Simulation summary

crystal	symmetry	case	theory	remark	maximum zone-center phonon frequency (no LO-TO splitting) [1/cm]	experiment
tetragonal AgCuHgSiTe4	I-4	-	r²SCAN	without LO-TO splitting	342	-
3R-CuGaO2	-	-	BEEF-vdW	without LO-TO splitting	671	highest zone-centre phonon 729 cm⁻¹ (rhombohedral delafossite, Raman spectroscopy)
hexagonal Sc2TeS	P63/mmc	-	HSE06	without LO-TO splitting	350	-
trigonal GaSnSb	P-3m1	-3% uniaxial strain along [1-100]	r²SCAN	without LO-TO splitting	245	-
Cs2VI3F	Immm	+1% uniaxial strain along [010]	r²SCAN	without LO-TO splitting	263	-
tetragonal ScTiCu4ZnAl	P4/mmm	-	PBEsol	without LO-TO splitting	315	-
V4Mo2N3	C2	-	PBEsol	without LO-TO splitting	687	-
tetragonal TaNi	P4/nmm	+0.75% biaxial strain in the (001) plane	PBEsol	without LO-TO splitting	224	-
Cd2HgZnSe4	Cm	+1.6% biaxial strain in the (001) plane, other dimensions held	HSE06	without LO-TO splitting	189	-
As2S2Se	R-3m	-	rVV10	without LO-TO splitting	302	-
rhombohedral HgAl4Sb4S	R3m	-	PET-OMat-S (machine-learned potential)	without LO-TO splitting	427	-
Pb4MgS3Se2	I4mm	-	PET-OMat-S (machine-learned potential)	without LO-TO splitting	263	-